21R-SiC | HSE | calculated maximum bandgap in the neighbourhood of the Fermi energy 2.744 eV | calculated electronic gap between occupied and empty levels 2.744 eV; vs measured: band gap 2.86 eV (21R, exciton energy gap, at 4.2 or 6 K)
K5F4Cl [R-3m], neutral Cl vacancy (V_Cl), 40-atom simulation cell | GGA-PBEsol | calculated maximum bandgap in the neighbourhood of the Fermi energy 3.913 eV | calculated electronic gap between occupied and empty levels 0.000 eV
Hf9SeS17 [R3m] | HSE06+D3 | calculated maximum bandgap in the neighbourhood of the Fermi energy 1.899 eV | calculated electronic gap between occupied and empty levels 1.899 eV
K2PdTe2 [C2/m] | HSEsol | calculated maximum bandgap in the neighbourhood of the Fermi energy 0.934 eV | calculated electronic gap between occupied and empty levels 0.934 eV
ZrNbSe4, Bi substitutional on Zr (Bi_Zr) in a sheet, 1 of 6 replaced | HSE | calculated maximum bandgap in the neighbourhood of the Fermi energy 0.451 eV | calculated electronic gap between occupied and empty levels 0.000 eV
In2Al3P4Sb [Cm], neutral interstitial H (H_i), 30-atom simulation cell | HSE | calculated maximum bandgap in the neighbourhood of the Fermi energy 1.368 eV | calculated electronic gap between occupied and empty levels 0.000 eV
Ta2O5 [Pmmn] | r²SCAN0 | calculated maximum bandgap in the neighbourhood of the Fermi energy 4.964 eV | calculated electronic gap between occupied and empty levels 4.964 eV; vs measured: Ta2O5 (phase not stated): band gap 4.2 eV (300 K)
LiCl2 [P-1], Mg substitutional on Li (Mg_Li), 1 of 8 replaced | GW (G0W0 from r²SCAN) (remark: doubtful) | calculated maximum bandgap in the neighbourhood of the Fermi energy 3.564 eV
LiYW2O8 [P2/c], neutral W-on-Y antisite, 48-atom cell | PBE0 | calculated maximum bandgap in the neighbourhood of the Fermi energy 2.975 eV | calculated electronic gap between occupied and empty levels 2.322 eV | M_tot per cell 3 Bohr magnetons | largest single-site spin moment (m_max) 2.081 Bohr magnetons
Bi3AsS6 [Cmc21], Te substitutional on S (Te_S) (next to 1 As and 3 Bi), 1 of 24 replaced | r²SCAN | calculated maximum bandgap in the neighbourhood of the Fermi energy 1.461 eV | calculated electronic gap between occupied and empty levels 1.461 eV
K5PdO2Br [P4/mmm], Ca substitutional on K (Ca_K) (10-fold site), 1 of 20 replaced | r²SCAN+rVV10 (remark: doubtful: the moment doesn't fit the electron count, so bands are partly filled on this k-mesh) | calculated maximum bandgap in the neighbourhood of the Fermi energy 0.398 eV | calculated electronic gap between occupied and empty levels 0.000 eV
Rb4KF5 [Immm], neutral K interstitial, 30-atom cell | r²SCAN | calculated maximum bandgap in the neighbourhood of the Fermi energy 6.313 eV | calculated electronic gap between occupied and empty levels 0.000 eV
BiTe2 [C2/m], neutral Te vacancy (V_Te) (site 1 of 4), 36-atom simulation cell | B3LYP | calculated maximum bandgap in the neighbourhood of the Fermi energy 1.322 eV | calculated electronic gap between occupied and empty levels 1.322 eV
Sn3PtS6Te2 [Cm], neutral Te vacancy (V_Te) (next to 1 Pt and 2 Sn), 24-atom simulation cell | HSE | calculated maximum bandgap in the neighbourhood of the Fermi energy 0.604 eV | calculated electronic gap between occupied and empty levels 0.604 eV
titanite-type CaGe2O5 [C2/c], Se substitutional on O (Se_O) (site 1 of 3), 1 of 20 replaced | HSE | calculated maximum bandgap in the neighbourhood of the Fermi energy 3.216 eV | calculated electronic gap between occupied and empty levels 3.216 eV
CdZn3S3Se [P3m1] | DFT-LDA | calculated maximum bandgap in the neighbourhood of the Fermi energy 0.690 eV | calculated electronic gap between occupied and empty levels 0.690 eV
wolframite-type GaTaO4 | DD-r²SCANH | calculated maximum bandgap in the neighbourhood of the Fermi energy 6.026 eV | calculated electronic gap between occupied and empty levels 6.026 eV; vs measured: band gap 4.61 eV (powder, diffuse reflectance)
Sr2CdAs2 [Cmc21] | PBEsol+D3 | calculated maximum bandgap in the neighbourhood of the Fermi energy 0.507 eV | calculated electronic gap between occupied and empty levels 0.507 eV
Sr4CaO5 [I4/m], Na substitutional on Ca (Na_Ca), 1 of 4 replaced | GGA-PBEsol (remark: doubtful: the moment doesn't fit the electron count, so bands are partly filled on this k-mesh) | calculated maximum bandgap in the neighbourhood of the Fermi energy 3.441 eV | calculated electronic gap between occupied and empty levels 0.000 eV
GeO2 [I4/m] | r²SCAN50 | calculated maximum bandgap in the neighbourhood of the Fermi energy 8.678 eV | calculated electronic gap between occupied and empty levels 8.678 eV; vs measured: GeO2 (rutile, P42/mnm): band gap 4.68 eV
TiIrZnGa [F-43m], Cd substituting for Ga, 1 in 8 | r²SCAN+D3(BJ)-ATM | calculated maximum bandgap in the neighbourhood of the Fermi energy 0.307 eV | calculated electronic gap between occupied and empty levels 0.000 eV
Ta2NbSbO10 [Cm], neutral O interstitial, 28-atom cell | HSE06@PBE | calculated maximum bandgap in the neighbourhood of the Fermi energy 4.270 eV | calculated electronic gap between occupied and empty levels 4.270 eV
Cu3V2O8 [P-1], Zr substitutional on vanadium (Zr_V), 1 of 4 replaced | HSE | calculated maximum bandgap in the neighbourhood of the Fermi energy 1.918 eV | calculated electronic gap between occupied and empty levels 1.918 eV | largest single-site spin moment (m_max) 0.785 Bohr magnetons; vs measured: undoped Cu3V2O8 (P-1): band gap 2.18 eV (powder, diffuse reflectance)
ferroelectric LiNbO3 [R3c], Sn substitutional on Li (Sn_Li), 1 of 8 replaced | HSE | calculated maximum bandgap in the neighbourhood of the Fermi energy 2.293 eV | calculated electronic gap between occupied and empty levels 0.000 eV; vs measured: undoped LiNbO3 (R3c): optical gap 3.81 eV (optical absorption)